Computed values

When Ga$_2$NiSe$_4$ (space group I-42m, no. 121) is calculated with SevenNet-0 (machine-learned potential), the volume per atom is 24.0 Å3/atom.
We ran PBE+D3(BJ) on Pt$_2$S$_7$TeV$_2$ (space group P3m1, no. 156) and found that its volume per atom is 17.6 Å3/atom.
When GeTi (space group Fm-3m, no. 225) (on the lattice of ZrGe) is calculated with PET-MAD-S 1.6 (machine-learned potential), the arithmetic mean of the Voigt and Reuss shear moduli is 17.24 GPa, the VRH-averaged elastic modulus E is 45.90 GPa, the c$_{11}$ is 131.8 GPa, the c$_{12}$ is 2.17 GPa, the c$_{44}$ is 3.88 GPa and the polycrystalline Poisson's ratio ν (Hill average) is 0.331.
We ran LDA on TiC (titanium(IV) carbide) (space group P6$_3$/mmc, no. 194) and found that its volume per atom is 11.6 Å3/atom. When TiC (Fm-3m) is measured, the volume is 10.13 Å³/atom (diffraction).
We ran WC on an ultrathin sheet of MoS$_2$ (moly disulfide) (+1.2% biaxial strain in its plane) and found that its elastic strain energy is 3.938 meV/atom and its mean in-plane 2D stress (positive = tensile) is 1.978 N/m.
We ran PBE on Sc3InN4 (space group Cmmm) (+1% uniaxial strain along [001]) and found that its volume per atom is 11.9 Å3/atom.
When C$_5$Hf$_2$Nb$_2$Ti (space group I4mm, no. 107) is calculated with PBEsol, the heat of formation is -0.85 eV atom⁻¹.
When Si5C3 (space group P-43m) is calculated with PBEsol (remark: without LO-TO splitting), the highest optical phonon frequency at Γ is 667 1/cm.
We ran PBEsol on an ultrathin sheet of CdCl$_2$ (cadmium dichloride) and found that its CBM effective mass is 0.45 m₀.
When novgorodovaite (CaCH$_2$O$_3$Cl) (-1.5% biaxial strain in the (001) plane, other dimensions held) is calculated with HSE06@PBE, the theoretical smallest direct gap is 5.254 eV.
When Cr$_2$MoN$_4$W (space group Pmm2, no. 25) (-0.75% biaxial strain in the (001) plane) is calculated with PBEsol, the total magnetic moment per atom is 0.17 μ_B/atom.
We ran PBEsol on Ge$_3$Si$_5$Ta$_2$W$_2$ (space group Pm, no. 6) (+3.6% uniaxial strain along [001]) and found that its volume per atom is 14.8 Å3/atom.
When CoSe (cobalt monoselenide) (space group Fm-3m, no. 225) (at 3 GPa) is calculated with SevenNet-0 (machine-learned potential), the volume per atom is 15.2 Å3/atom. As measured, CoSe (P63/mmc) at ambient pressure has a volume of 15.12 Å³/atom (diffraction).
We ran r²SCAN0 on Cu$_2$GaO$_4$Sc (space group P-3m1, no. 164) (at 6 GPa) (remark: doubtful: the step to a band edge, which was taken from another method's bands, may not hold here) and found that its theoretical smallest direct gap is 4.811 eV.
We ran r2SCAN on rhombohedral Sb (space group R-3m) and found that its mass density is 6.422 g/cm³, its mean nearest-neighbour distance is 2.928 angstrom, its a-axis length is 4.345 angstrom, its c-axis lattice parameter is 11.55 angstrom and its ⟨d$_{NN}$⟩ (Sb site, 6-fold coordination) is 3.180 angstrom. Experiment gives it a density of 6.7 g/cm³ (antimony, A7 (arsenic type)) and a = 4.308 Å (grey, rhombohedral).
When GaO$_3$Sc (space group R3c, no. 161) (at 10 GPa) is calculated with PBE, the ΔV/V is -5.176 %.